compound, space group, system, measured, theory, remark, result
AuZn2Al6, P-62m, on the lattice of NiZn2Al6, -, r2SCAN meta-GGA, -, "mean NN distance 2.545 Å; ⟨dNN⟩ (Au site, 9-fold coordination) 2.604 Å"
AlNiRuTi, F-43m, lattice fixed to that of TiFeNiAl, -, r2SCAN meta-GGA, -, electronic density of states near the Fermi level (within about 0.2 eV) 0.559 states/eV per atom; average electron speed at the Fermi level 3.575 10⁵ m/s; spin polarization near the Fermi level 9.48 %; maximum atom-resolved spin moment 0.406 Bohr magnetons
Ba4TeSI2, P2/m, -, -, DFT (PBEsol), -, "electronic density of states near the Fermi level (within about 0.2 eV) 0.463 states/eV per atom; G_VRH 15.66 GPa; Young's modulus (Voigt–Reuss–Hill average) 40.29 GPa; polycrystalline Poisson's ratio ν (Hill average) 0.286; speed of sound (longitudinal, polycrystalline) 3.167 km/s; polycrystalline transverse sound velocity 1.733 km/s"
AgBa2Sb, Fm-3m, -, -, HSE06 hybrid DFT, -, calculated bandgap energy 0.49 eV
ScRuGa5, P4/mmm, -, -, r2SCAN meta-GGA, -, enthalpy of formation -0.49 eV per atom
YSH, P63/mmc, "+2% biaxial strain in the (11-20) plane, other dimensions held", -, SCAN0, -, calculated bandgap energy 3.92 eV
cadmium gallate, P-42m, -, -, PET-OMAD-S (machine-learned potential), -, volume 14.1 Å^3/atom
Sn3Al3Sr2BaH3, R3, -, -, MS0, doubtful: it includes the strain energy of another functional's geometry, enthalpy of formation -0.57 eV per atom
MgPb3Se2Te2, R3m, lattice fixed to that of Pb3CdSe2Te2, -, HSE06 hybrid DFT, -, calculated minimum vertical band gap 1.015 eV
GaBN2, Pmc2_1, -, -, HSE12, -, calculated bandgap energy 5.39 eV
AlRuSr2O6, Fm-3m, under biaxial strain of +1% in the (001) plane, -, r2SCAN meta-GGA, not the ground state; without LO-TO splitting, top zone-centre optical mode 808 cm⁻¹
PtAl2BaSi, I4mm, -, -, DFT (PBEsol), -, "frequency of the lowest Γ-point optical mode (negative values denote imaginary frequencies) 102.9 cm⁻¹; phonon contribution to the basal-plane electrical resistivity at room temperature 20.36 μΩ cm; ρc (phonon-limited, 300 K) 43.71 μΩ cm; electron-phonon mass enhancement parameter λ 0.453; electron MFP at room temperature 6.801 nm"
Sn2Zr, I4/mcm, -, -, r²SCAN+D3(BJ)+SOC, -, volume 26.3 Å^3/atom
NbTaMg4N6, Cm, -, -, HSE06 hybrid DFT, -, calculated bandgap energy 3.94 eV
CrB-type YGe, Cmcm, -, -, DFT (PBEsol), without LO-TO splitting, top zone-centre optical mode 212 cm⁻¹
SnVZr, P4/nmm, -, -, HSE12s, -, calculated bandgap energy 0.00 eV
NbTi3CN3, R3m, -, -, PET-MAD-S 1.6 (machine-learned potential), -, frequency of the lowest Γ-point optical mode (negative values denote imaginary frequencies) 130.0 cm⁻¹
InCuZrHf, I4/mmm, at a pressure of 15 GPa, -, SevenNet-0 (machine-learned potential), -, volume 18.0 Å^3/atom
Te2Se, P6_3mc, -, -, evGW0@PBEsol, -, calculated bandgap energy 0.71 eV
HfCaNa2Te4, P2/m, at a pressure of 6 GPa, -, HSE06 hybrid DFT, -, frequency of the lowest Γ-point optical mode (negative values denote imaginary frequencies) 48.69 cm⁻¹
AuLa3, P4/mmm, -, -, PET-OMat-S (machine-learned potential), -, enthalpy of formation -0.39 eV per atom
PbSnCu4Te6, Cm, -, -, DFT (PBEsol), without LO-TO splitting, top zone-centre optical mode 186 cm⁻¹
InBiSe2, R3m, -, -, DFT (PBEsol), -, G_VRH 15.37 GPa; Young's modulus (Voigt–Reuss–Hill average) 40.32 GPa; stiffness matrix element C11 55.11 GPa; stiffness matrix element C12 25.80 GPa; stiffness matrix element C13 25.20 GPa; stiffness matrix element C33 58.44 GPa
lead scandium niobate, P4/mmm, lattice fixed to that of Pb2AlNbO6, "unstrained Pb2ScNbO6 (alloy, Pm-3m): band gap = 3.2 eV (optical absorption edge)", HSE06 hybrid DFT, -, calculated minimum vertical band gap 2.112 eV